Calculated properties

DFT (PBEsol) predicts that KCdCl3 (Pm-3m) has a volume of 27.4 Å³ per atom.

DFT (PBEsol) gives VMoO5 (I4mm) a volume of 16.3 Å³ per atom. Experimentally, VMoO5 (P4/n) has a volume of 13.30 Å³/atom (diffraction).

DFT (r2SCAN) predicts that rutile CoF2 has a volume of 11.5 Å³ per atom. Experimentally, it has a volume of 11.69 Å³/atom (diffraction).

rev-vdW-DF2 predicts that CuFeI4 (Cm) has a volume of 30.0 Å³ per atom.

DFT (PBEsol) predicts that Sc2Ta2Al3 (P6/mmm) (-1% biaxial strain in the (0001) plane) has a volume of 17.5 Å³ per atom.

DFT (r2SCAN) predicts that NiAl (C2/m) (under biaxial strain of +1% in the (010) plane) has a volume of 12.3 Å³ per atom. In the lab, unstrained NiAl (Pm-3m) shows a volume of 11.96 Å³/atom (diffraction).

GFN1-xTB (tight binding) gives Sn (I4/mmm) a volume of 36.2 Å³ per atom. In the lab, Sn (I41/amd) shows a volume of 27.06 Å³/atom (298 K, diffraction).

CHGNet 0.3.0 (machine-learned potential) predicts that SnGeSi2O8 (Immm) (under uniaxial strain of -2% in the [100] direction) has a volume of 9.4 Å³ per atom.

DFT (PBE) gives CuInTe2 (C2/m) a volume of 25.2 Å³ per atom. Experimentally, CuInTe2 (I-42d) has a volume of 29.33 Å³/atom (diffraction).

DFT (PBEsol) predicts that cubic K2SnCl6 (Fm-3m) has a volume of 27.3 Å³ per atom. In experiments on it, the volume is 27.64 Å³/atom (diffraction).

r2SCAN+SOC gives GeBi2SeTe3 (Imm2) a volume of 34.1 Å³ per atom.

SevenNet-l3i5 (machine-learned potential) gives beta-Ta (P42/mnm) (-2% uniaxial strain along [001]) a volume of 18.6 Å³ per atom. When unstrained Ta (P-421m) is measured, the volume is 18.41 Å³/atom (diffraction).

DFT (PBE) predicts that Ti2Mo2CN (I-4m2) (at 6 GPa) has a volume of 12.4 Å³ per atom.

PET-OMAD-S (machine-learned potential) gives IrPb (P6/mmm) a volume of 21.1 Å³ per atom. In the lab, IrPb (P63/mmc) shows a volume of 19.21 Å³/atom (diffraction).

DFT (PBE) predicts that Ga5AlAs6 (C222) has a volume of 23.9 Å³ per atom.

DFT (PBEsol) gives hexagonal ZnSe a volume of 22.4 Å³ per atom. As measured, it has a volume of 22.39 Å³/atom (diffraction).